Simulation summary

[DFT (LDA)] Ge2 O8 Si1 Sn1 in P2/m, monoclinic: hole mass (harmonic mean over directions) = 1.434 m_e
[DFT-PBEsol] YGe2NbO8 in I-4: calculated smallest direct gap = 2.955 eV
[DFT-PBEsol] S1 Se3 Sn1 V1, 2D sheet, strained +0.8% along both in-plane axes: mean distance to the nearest neighbour = 2.451 Å, height between the outermost atoms = 3.065 Å, shortest distance from S to its first shell of neighbours = 2.263 Å, longest distance from S to its first shell of neighbours = 2.263 Å
[SevenNet-l3i5 (machine-learned potential)] Bi1 Br2 F2 Na1 in P4mm, tetragonal, biaxially strained by -1% in the (001) plane: lowest optical phonon at the zone centre (negative if imaginary) = 20.92 cm⁻¹
[PET-OMAD-S (machine-learned potential)] Al2 In1 O6 Sc1 in R3, rhombohedral: volume = 10.0 Å³/atom
[GW (G0W0 from PBE)] zirconium titanate in P-4m2, tetragonal: calculated band gap = 3.78 eV; vs experiment: ZrTiO4 (alloy, Pbcn): band gap = 3.65 eV (diffuse reflectance at room temperature)
[DFT-PBEsol] Hf3Zr2N5 in I4/mmm: density of states within about 0.2 eV of the Fermi level = 0.310 states/eV per atom, shear modulus (Hill average) = 164.7 GPa, Young's modulus (Hill average) = 413.8 GPa, elastic constant C11 = 484.0 GPa, elastic constant C12 = 253.6 GPa, elastic constant C13 = 115.3 GPa
[DFT-PBEsol] Pb2STe in C2/m: volume = 29.4 Å³/atom